Hf3In intermetallic [No. 194]
functional: hybrid DFT (HSE06)
remark: doubtful: it includes the strain energy of another functional's geometry
ΔH_f: -0.14 eV per atom

sodium disulfide (NaS) [No. 64]
functional: DFT (PBEsol)
remark: doubtful: it relaxed to a cell whose proportions differ from the given one's by over 8%
cell volume per atom: 21.7 Å3/atom
measured: NaS (R-3m): volume 26.23 Å³/atom (diffraction)

V3GaO8 (vanadium gallium oxide) [No. 8], antiferromagnetic order between adjacent (010) planes
functional: DFT (r2SCAN)
total magnetic moment per atom: 0.00 μB per atom

Ru4PtNi intermetallic [No. 8], Cm configuration, 38% heteroatomic pairs
functional: optPBE-vdW
remark: doubtful: it includes the strain energy of another functional's geometry
configurational energy (Amm2 ordering taken as zero): 8.382 meV per atom